Calculated properties

Experiment gives CdSiP2 (I-42d) a = 5.678 Å. At the vdW-DF-cx level, chalcopyrite CdSiP<sub>2</sub> shows a lattice parameter a of 5.666 angstrom and a c of 10.498 angstrom.
When Hf3Ge2 (P4/mbm) is measured, a = 7.06, c = 3.72 Å (U3Si2 type). According to RPBE, Hf3Ge2 (space group P4/mbm) has a lattice parameter a of 7.211 angstrom and a c of 3.740 angstrom.
Measurements on Sr2CuO2Cl2 (I4/mmm) find a = 3.97 Å. At the HSE06 level, Sr2CuO2Cl2 (space group I4/mmm) shows a lattice parameter a of 3.963 angstrom and a c of 15.994 angstrom.
In experiments on FeTe2 (Pnnm), a = 5.26 Å (ε, oP6, on the paper's own axes). According to OFR2, marcasite FeTe<sub>2</sub> has a lattice parameter a of 5.205 angstrom, a unit-cell parameter b of 6.194 angstrom and a c of 3.851 angstrom.
Experiment gives SrMgSnSe4 (Fdd2) a = 21.76, b = 21.858, c = 13.406 Å (293 K, diffraction, on the paper's own axes). At the optB88-vdW level, SrMgSnSe<sub>4</sub> (space group Fdd2) shows a lattice parameter a of 21.922 angstrom, a unit-cell parameter b of 22.051 angstrom and a c of 13.512 angstrom.
Measurements on ZrIr (Pm-3m) find a = 3.318 Å (B2). At the PBE+D3 level, ZrIr (space group Pm-3m) shows a lattice parameter a of 3.272 angstrom.
Experiment gives La5Si3 (I4/mcm) a = 7.953, c = 14.04 Å (Cr5B3 type). At the revPBE level, La<sub>5</sub>Si<sub>3</sub> (space group I4/mcm) shows a lattice parameter a of 8.056 angstrom and a c of 14.088 angstrom.
When Ba(IO3)2·H2O (C2/c) is measured, b = 7.981 Å (single crystal, 295 K, single-crystal X-ray diffraction, on the paper's own axes). At the revTPSS level, Ba(IO3)2·H2O (space group C2/c) shows a lattice parameter a of 13.259 angstrom, a unit-cell parameter b of 8.059 angstrom, a c of 9.113 angstrom and a β of 131.85 deg.
When Ca2AlNbO6 (P21/c) is measured, a = 5.378, b = 5.416 Å (diffraction, on the paper's own axes). According to HSE06+D3, double perovskite Ca<sub>2</sub>AlNbO<sub>6</sub> has a lattice parameter a of 5.307 angstrom, a unit-cell parameter b of 5.372 angstrom, a c of 9.206 angstrom and a β of 125.07 deg.
Experimentally, NiS (R3m) has a = 9.616, c = 3.152 Å (millerite). At the revPBE level, millerite (NiS) shows a lattice parameter a of 9.646 angstrom and a c of 3.164 angstrom.
Experiment gives EuCd2P2 (P-3m1) a = 4.325, c = 7.177 Å (trigonal CaAl2Si2-type, 298 K, XRD). According to r2SCAN, EuCd<sub>2</sub>P<sub>2</sub> (space group P-3m1) has a lattice parameter a of 4.332 angstrom and a c of 7.096 angstrom.
When YbTe (Fm-3m) is measured, a = 6.375 Å (rock salt). According to SCAN, YbTe (space group Fm-3m) has a lattice parameter a of 6.235 angstrom.
According to revPBE+D3, Ti3O5(OH)2 (space group C2/m) has a lattice parameter a of 15.797 angstrom, a unit-cell parameter b of 3.733 angstrom, a c of 9.497 angstrom and a β of 98.22 deg.
Experimentally, MnSi (P213) has a = 4.557 Å (cubic). According to r2SCAN, FeSi-type MnSi has a lattice parameter a of 4.558 angstrom.
When Co3O4 (Fd-3m) is measured, a = 8.11 Å (spinel). At the HSEsol level, cubic Co<sub>3</sub>O<sub>4</sub> shows a lattice parameter a of 7.978 angstrom.
In experiments on MnIrSn (F-43m), a = 6.182 Å (diffraction). According to BEEF-vdW, MnIrSn (space group F-43m) has a lattice parameter a of 6.199 angstrom.
As measured, FeSb2O4 (P42/mbc) has a = 8.61, c = 5.93 Å (schafarzikite). According to r2SCAN+rVV10, FeSb2O4 (space group P42/mbc) has a lattice parameter a of 8.578 angstrom and a c of 5.847 angstrom.
Measurements on Bi2CdS4 (C2/m) find a = 13.12, b = 3.986, c = 14.623 Å (single crystal, 296.2 K, single-crystal X-ray diffraction, on the paper's own axes). According to rev-vdW-DF2, Bi<sub>2</sub>CdS<sub>4</sub> (space group C2/m) has a lattice parameter a of 13.143 angstrom, a unit-cell parameter b of 4.003 angstrom, a c of 14.620 angstrom and a β of 116.50 deg.
In experiments on Ba3Ho2P4S16 (Pbcn), a = 19.088, b = 10.248, c = 12.565 Å (293 K, diffraction, on the paper's own axes). At the vdW-DF-cx level, Ba3Ho2P4S16 (space group Pbcn) shows a lattice parameter a of 18.911 angstrom, a unit-cell parameter b of 10.166 angstrom and a c of 12.506 angstrom.
Experimentally, MnPt (P4/mmm) has a = 2.83, c = 3.66 Å (diffraction). According to SCAN, L10 MnPt has a lattice parameter a of 2.793 angstrom and a c of 3.663 angstrom.
At the r2SCAN+D3 level, CsSbSe<sub>2</sub> (space group P2<sub>1</sub>/c) shows a lattice parameter a of 7.633 angstrom, a unit-cell parameter b of 10.200 angstrom, a c of 7.470 angstrom and a β of 102.56 deg.
As measured, TiAl3 (I4/mmm) has a = 3.844, c = 8.596 Å (D0_22). At the r2SCAN level, D022 TiAl<sub>3</sub> shows a lattice parameter a of 3.824 angstrom and a c of 8.562 angstrom.
At the RPBE level, KAg<sub>11</sub>V<sub>4</sub>O<sub>16</sub> (space group Pbca) (remark: it relaxed far from the starting structure) shows a lattice parameter a of 10.774 angstrom, a unit-cell parameter b of 21.351 angstrom and a c of 11.127 angstrom.
According to r2SCAN+D3, double perovskite Sr<sub>2</sub>YNbO<sub>6</sub> has a lattice parameter a of 5.788 angstrom, a unit-cell parameter b of 5.868 angstrom, a c of 10.038 angstrom and a β of 125.02 deg.
When Ag (Fm-3m) is measured, a = 4.085 Å (fcc). According to HSE06, Ag has a lattice parameter a of 4.140 angstrom.
When ZnCr2S4 (Fd-3m) is measured, a = 9.974 Å (kalininite). At the revTPSS level, spinel ZnCr<sub>2</sub>S<sub>4</sub> (space group Fd-3m) shows a lattice parameter a of 9.971 angstrom.
When BiSbTeSe2 (R3m) is measured, a = 4.16, c = 29.41 Å (powder XRD of crushed crystals). At the PBE level, BiSbTeSe2 (space group R3m) shows a lattice parameter a of 4.217 angstrom and a c of 31.277 angstrom.
According to rVV10, TlAsSe2 (space group P2_1/c, monoclinic) has a lattice parameter a of 6.340 angstrom, a unit-cell parameter b of 24.167 angstrom, a c of 12.817 angstrom and a β of 109.78 deg.
Experiment gives P4S3 (Pnma) a = 10.456, b = 9.548, c = 13.625 Å (diffraction, on the paper's own axes). At the r2SCAN0 level, α-P4S3 (space group Pnma) shows a lattice parameter a of 10.711 angstrom, a unit-cell parameter b of 9.829 angstrom and a c of 14.408 angstrom.
When Co2FeGa (Fm-3m) is measured, a = 5.737 Å (L2_1). According to PBEsol, Co<sub>2</sub>FeGa (space group Fm-3m) has a lattice parameter a of 5.638 angstrom.
Measurements on Th3N4 (R-3m) find a = 3.875, c = 27.39 Å. At the BEEF-vdW level, Th<sub>3</sub>N<sub>4</sub> (space group R-3m) shows a lattice parameter a of 3.884 angstrom and a c of 27.641 angstrom.
According to BLYP, Bi3O4Cl (space group C2/c) has a lattice parameter a of 20.481 angstrom, a unit-cell parameter b of 5.913 angstrom, a c of 5.951 angstrom and a β of 108.13 deg.